Formula & Symmetry & System & Theory & Remark & Result & measured \\
\hline
RhGe$_{2}$ & Cmce & - & r2SCAN meta-GGA & - & magnetic moment 0.0 μB per atom & - \\
(0001) SrBeSi surface & P6$_{3}$/mmc & - & DFT (PBE) & - & work function 1.9 eV & - \\
HF with O=C(O)C(F)(F)C(F)(F)F at 180 °C and 3000 Pa & - & - & B3LYP-D3(BJ) saddle energies with OrbMol vibrations in Eyring rates & the pressure is the additive's, beside 1,000 Pa of HF & helper's share of the nitride's rate 0.99; log10 of the selectivity for nitride 6.19 & - \\
(110) Zn$_{4}$P$_{6}$N$_{12}$S surface & I-43m & - & r2SCAN meta-GGA & may be polar & surface energy 2.2 J/m² & - \\
ScCu$_{2}$GeSi & P4/nmm & hydrogen interstitial ($\mathrm{H_{i}}$) & r2SCAN meta-GGA & - & binding energy of one added H atom -0.94 eV; volume that one added H atom takes up 2.6 Å³; change of the cell's net moment with one H atom added 0.00 μB & - \\
trisodium orthovanadate (Na$_{3}$VO$_{4}$) & P2$_{1}$/c & - & r2SCAN meta-GGA & - & density 2.99 g/cm³; energy above competing phases 13 meV/atom; cohesive energy 4.74 eV/atom & Na3VO4 (cubic): density 2.722 g/cm³ \\
CaSbO$_{2}$I & Cmcm & - & r2SCAN meta-GGA & - & energy above competing phases -28 meV/atom & - \\
Mg3PdGe4O12 & P1 & - & r2SCAN meta-GGA & - & magnetic moment 0.0 μB per atom & - \\
Sm3Y2Pd2Sb & Pna21 & - & r2SCAN meta-GGA & - & density 7.36 g/cm³; energy above competing phases 71 meV/atom; states at Fermi level 0.75 per eV per atom & - \\
ZnIr$_{2}$Se$_{4}$ & C2/m & - & r2SCAN meta-GGA & - & volume 20 Å³ per atom & - \\
(112) Sc$_{3}$NiC$_{4}$ surface & Immm & - & learned potential, on a structure that it relaxed and DFT didn't & - & adsorption energy of N by a learned potential, on a structure that it relaxed and DFT didn't -0.59 eV & - \\
half-Heusler yttrium platinum antimonide & - & - & r2SCAN meta-GGA & - & magnetic moment 0.0 μB per atom & - \\
IrCu$_{4}$Zn & Cmmm & - & r2SCAN meta-GGA & - & calculated band gap 0.0 eV & - \\
(001) CsBaPd$_{4}$As$_{4}$ surface & P4/mmm & alternate slab termination & r2SCAN meta-GGA & - & surface energy 0.5 J/m² & - \\
(101) AcGaSi surface & I4$_{1}$md & - & r2SCAN meta-GGA & - & surface energy 1.1 J/m² & - \\
Na$_{3}$ErCl$_{6}$ & Pca2$_{1}$ & element: Na, temperature: 600, vacancies: 2 & PET-OMat corrected by r²SCAN+rVV10, by classical dynamics & - & log10 of Na's tracer diffusion coefficient (or its upper limit) at 600 K with 2% of its sites empty, in dynamics under a potential corrected by DFT -5.61 cm²/s; log ionic conductivity of Na (or its upper limit) at 600 K with 2% of its sites empty -0.86 log₁₀ of S/cm; activation energy of Na's diffusion with 2% of its sites empty, in dynamics under a potential corrected by DFT 0.35 eV & - \\
KBaScGe$_{2}$O$_{7}$ & P-1 & - & r2SCAN meta-GGA & - & formation energy -2.6 eV per atom & - \\
Si: the Si(001) surface with 3 N and 2 O added, structure 9e199f & - & - & our DFT code (PBEsol) & - & energy from the start -4.77 eV & - \\
cadmium dichloride (CdCl$_{2}$) & Pnnm & (110) face, against: Si & HSE06, with the vacuum from r²SCAN+rVV10 & - & ionisation energy by HSE06 8.94 eV; electron affinity by HSE06 4.86 eV & - \\
LaCoO3 & R-3c & element: O, temperature: 1200, vacancies: 2 & PET-MAD corrected by r²SCAN, by classical dynamics & an upper limit & log10 of O's tracer diffusion coefficient (or its upper limit) at 1200 K with 2% of its sites empty, in dynamics under a potential corrected by DFT -8.44 cm²/s; log10 of O's ionic conductivity (or its upper limit) at 1200 K with 2% of its sites empty, in dynamics under a potential corrected by DFT -2.93 S/cm & - \\
Ca$_{2}$AsI & R-3m & - & r²SCAN+rVV10 & - & density 3.85 g/cm³; energy above competing phases -42 meV/atom; cohesive energy 3.89 eV/atom & - \\
3R-molybdenum(IV) selenide & - & - & r²SCAN+rVV10 & - & formation energy -0.8 eV per atom & MoSe2 (P63/mmc): formation enthalpy -234.4 kJ/mol (298 K, fluorine combustion calorimetry) \\
cadmium orthogermanate (Cd$_{2}$GeO$_{4}$) & Cmcm & - & r2SCAN meta-GGA & - & volume 13 Å³ per atom & Cd2GeO4 (Pnma): volume 13.54 Å³/atom (diffraction) \\
16 µm of 2H-Al2GaInN4, doped to 2e15 cm⁻³ & - & - & PBE bands corrected to HSE06 with PBE electron-phonon scattering, in energy-diffusion and device equations & - & breakdown voltage 4000 V & - \\
PbSn(BO3)2 & R-3 & - & r²SCAN+rVV10 & - & electron effective mass 0.54 electron masses & - \\
rock-salt strontium monoxide & - & - & r2SCAN meta-GGA & - & hole self-trapping energy 0.36 eV; depth of the self-trapped hole's level 1.32 eV & - \\
V$_{8}$Al$_{4}$C$_{3}$N & P-3m1 & - & r2SCAN meta-GGA & - & magnetic moment 0.0 μB per atom & - \\
1.5% tensile-strained H/Si$_{4}$/H at a hole doping level of 16×10¹² cm⁻² & - & - & Quantum ESPRESSO (PBE, charged gate) & - & Stark shift of the gap -29 meV; gate voltage -1.55 V; capacitance-equivalent thickness 1.74 nm & - \\
EuAlSiH & P3m1 & - & DFT (PBEsol) & - & energy to lift an f electron into the empty bands, in the Hubbard-I limit 1.2 eV & - \\
Ca$_{4}$CdO$_{5}$ & I4/m & - & r2SCAN meta-GGA & - & electronic permittivity by r2SCAN 3.85 & - \\
K2Pd3As & P63/mmc & - & r2SCAN meta-GGA & - & formation energy -0.2 eV per atom & - \\
AlSBr & I2$_{1}$2$_{1}$2$_{1}$ & - & r²SCAN+rVV10 & - & volume 26 Å³ per atom & - \\